r2SCAN gives SrO in P63/mmc (-2% biaxial strain in the (11-20) plane) (remark: doubtful) an electron effective mass m* of 0.72 m_e. As measured, unstrained SrO (Fm-3m) has an electron mass of 0.77 m_e (polaron, Hall mobility).
PBEsol gives HgZn3S4 in P3m1 (-2% biaxial strain in the (0001) plane) an electron effective mass m* of 0.13 m_e.
HSE06 predicts that SrSiF6 (strontium fluorosilicate) in R-3 has an electron effective mass m* of 0.59 m_e.
HSE06 predicts that C6H16I2N2Pd in C2/c (at p = 4 GPa) has an electron effective mass m* of 1.02 m_e.
PBEsol predicts that K2MnF4 (dipotassium manganese tetrafluoride) in Fmmm (in the unit cell of Rb2MnF4) has an electron effective mass m* of 0.54 m_e.
LDA predicts that C12H4F4Cl2Se2 in P-1 (remark: doubtful) has an electron effective mass m* of 3.95 m_e.
TASK gives hexagonal zinc(II) sulfide (strained +3.6% in shear between [1-100] and [11-20]) an electron effective mass m* of 0.24 m_e. When unstrained ZnS (P63mc) is measured, the electron mass is 0.28 m_e (experimental value quoted from Madelung's 1992 compilation).
HSE06 predicts that GaHg2NaS4 in I-42m ((001) plane strained biaxially by +2.25%, remaining dimensions unchanged) has an electron effective mass m* of 0.15 m_e.
HISS gives cubic perovskite potassium manganese trichloride (-3% (111) biaxial strain) an electron effective mass m* of 0.36 m_e.
r2SCAN+rVV10 gives PbGe2Cl6 in C2/m (-3% uniaxial strain along [100], other dimensions held) an electron effective mass m* of 0.52 m_e.
PBEsol predicts that Cd3SbBr3 in Pm has an electron effective mass m* of 0.14 m_e.
WC gives CaNa2SiSe4 in I-42m an electron effective mass m* of 0.22 m_e.
MVS predicts that SiC in P3m1 has an electron effective mass m* of 0.35 m_e. Experiment gives SiC (phase not stated) an electron mass of 0.6 m_e (mean value).
MGGAC gives Ca2HfO4 in I4/mmm an electron effective mass m* of 0.53 m_e.
rev-vdW-DF2 gives AlGeS3 in P-31m (remark: doubtful) an electron effective mass m* of 0.43 m_e.
HISS gives C10H6Ga2F4N4 in C2/m an electron effective mass m* of 2.98 m_e.